First-principles data

With PBEsol, we obtain for wurtzite InSb (remark: without LO-TO splitting) an ω$_{max}$(Γ) of 174 cm^-1. In the lab, InSb (zincblende, F-43m) shows a highest zone-centre phonon of 179.6 cm⁻¹ (300 K, polarized micro-Raman).
Calculations on CaF2 (Fm-3m) (-0.75% uniaxial strain along [110]) with PBEsol (remark: without LO-TO splitting) yield an ω$_{max}$(Γ) of 322 cm^-1. In the lab, unstrained CaF2 (fluorite, Fm-3m) shows a highest zone-centre phonon of 323 cm⁻¹ (single crystal, 300 K, Raman spectroscopy).
Calculations on half-Heusler IrTiAs (pressurized to 2 GPa) with SevenNet-0 (machine-learned potential) (remark: without LO-TO splitting) yield an ω$_{max}$(Γ) of 229 cm^-1.
With r²SCAN, we obtain for PdPtSi$_4$ (P4/mmm) (pressurized to 15 GPa) (remark: without LO-TO splitting) an ω$_{max}$(Γ) of 476 cm^-1.
With MACE-MPA-0 (machine-learned potential), we obtain for ZnAgAu$_2$ (P4/mmm) (remark: without LO-TO splitting) an ω$_{max}$(Γ) of 152 cm^-1.
With PBEsol, we obtain for ordered Sc$_{0.4}$In$_{0.2}$Al$_{0.4}$N (R-3m) (pressurized to 8 GPa) (remark: without LO-TO splitting) an ω$_{max}$(Γ) of 737 cm^-1.
With MACE-MPA-0 (machine-learned potential), we obtain for PtRbO$_6$I (P312) (remark: without LO-TO splitting) an ω$_{max}$(Γ) of 589 cm^-1.
Calculations on Be$_3$MgS$_2$Te$_2$ (R3m) with PET-OMAD-S (machine-learned potential) (remark: without LO-TO splitting) yield an ω$_{max}$(Γ) of 608 cm^-1.
With HSEsol, we obtain for YTaAs (I4/mmm) (+2.25% biaxial strain in the (001) plane) (remark: without LO-TO splitting) an ω$_{max}$(Γ) of 215 cm^-1.
With PBEsol, we obtain for Ca2La4CoNi3 (Cm) (-2% biaxial strain in the (001) plane) (remark: without LO-TO splitting) an ω$_{max}$(Γ) of 180 cm^-1.
With r2SCAN+rVV10, we obtain for Bi$_2$Sn$_2$Te$_5$ (P-3m1) (remark: without LO-TO splitting) an ω$_{max}$(Γ) of 142 cm^-1.
Calculations on Rb$_4$HCl$_2$Br (P2/m) (+1% axial strain in the [100] direction) with rev-vdW-DF2 (remark: without LO-TO splitting) yield an ω$_{max}$(Γ) of 458 cm^-1.
Calculations on Cd5S2Se3 (R3m) (-1% biaxial strain in the (0001) plane) with HSE06 (remark: without LO-TO splitting) yield an ω$_{max}$(Γ) of 293 cm^-1.
Calculations on Zn$_2$CaP (Cm) with HISS (remark: without LO-TO splitting) yield an ω$_{max}$(Γ) of 305 cm^-1.
Calculations on Sc$_3$LaS$_4$ (Pm-3m) (-0.75% (001) biaxial strain) with PBEsol (remark: without LO-TO splitting) yield an ω$_{max}$(Γ) of 399 cm^-1.
With r2SCAN+D3(BJ), we obtain for BFCl2 (Cmcm) (at 3 GPa) (remark: without LO-TO splitting) an ω$_{max}$(Γ) of 1274 cm^-1.
With PBEsol, we obtain for Al$_5$Ru (Pmmm) (remark: without LO-TO splitting) an ω$_{max}$(Γ) of 424 cm^-1.
With PET-OMat-S (machine-learned potential), we obtain for Zn$_3$Cd$_3$MgS$_7$ (R3m) (remark: without LO-TO splitting) an ω$_{max}$(Γ) of 371 cm^-1.
Calculations on ordered In$_{0.25}$Ga$_{0.75}$P$_{0.75}$Sb$_{0.25}$ (P3m1) with AM05 (remark: without LO-TO splitting) yield an ω$_{max}$(Γ) of 360 cm^-1.
Calculations on AuCuLu$_{10}$ (I4/mmm) (+1.2% axial strain in the [001] direction) with PBEsol (remark: without LO-TO splitting) yield an ω$_{max}$(Γ) of 119 cm^-1.
With r²SCAN, we obtain for SnHfGe$_2$O$_8$ (Cmmm) (remark: without LO-TO splitting) an ω$_{max}$(Γ) of 820 cm^-1.
Calculations on Cd4Zn3S6Se (R3m) (+0.5% biaxial strain in the (0001) plane) with PBEsol (remark: without LO-TO splitting) yield an ω$_{max}$(Γ) of 329 cm^-1.
With HSE06, we obtain for NiPt$_7$ (Fm-3m) (remark: without LO-TO splitting) an ω$_{max}$(Γ) of 207 cm^-1.
With r²SCAN, we obtain for Sr2BiSb2 (Immm) (on the lattice of Ba2BiSb2) (remark: without LO-TO splitting) an ω$_{max}$(Γ) of 120 cm^-1.
Calculations on ScLaRb$_2$S$_4$ (P-3m1) with PBEsol (remark: without LO-TO splitting) yield an ω$_{max}$(Γ) of 308 cm^-1.
With PBEsol, we obtain for TaNi$_6$Sb (Cmmm) (cell parameters taken from Ni$_6$BiSb) (remark: without LO-TO splitting) an ω$_{max}$(Γ) of 234 cm^-1.
Calculations on VRu$_4$HfN$_6$ (P3m1) with PBEsol (remark: without LO-TO splitting) yield an ω$_{max}$(Γ) of 637 cm^-1.
With PET-OMat-S (machine-learned potential), we obtain for AgNi$_2$V (P4/mmm) (remark: without LO-TO splitting) an ω$_{max}$(Γ) of 268 cm^-1.
With PET-OMat-S (machine-learned potential), we obtain for Ga$_3$In$_4$Sb$_3$As$_4$ (R3m) (remark: without LO-TO splitting) an ω$_{max}$(Γ) of 234 cm^-1.
Calculations on SnCu$_2$S$_3$ (Imm2) with PBEsol (remark: without LO-TO splitting) yield an ω$_{max}$(Γ) of 341 cm^-1.
Calculations on ordered Rb$_{0.5}$Na$_{0.5}$ZnP (P-3m1) with PET-OMat-S (machine-learned potential) (remark: without LO-TO splitting) yield an ω$_{max}$(Γ) of 311 cm^-1.
Calculations on Pt$_{10}$RhIr (I4/mmm) ((001) in-plane biaxial strain of +3%, no out-of-plane cell relaxation) with r²SCAN (remark: without LO-TO splitting) yield an ω$_{max}$(Γ) of 177 cm^-1.